Computed values

At the DFT-PBEsol level, hexagonal close-packed osmium shows a volume of 14.0 Å³ per atom. When it is measured, the volume is 13.98 Å³/atom (diffraction).
According to PBE+D3(BJ), trigonal ordered Zr0.5Ti0.5S2 (space group P-3m1, No. 164) has a volume of 19.9 Å³ per atom.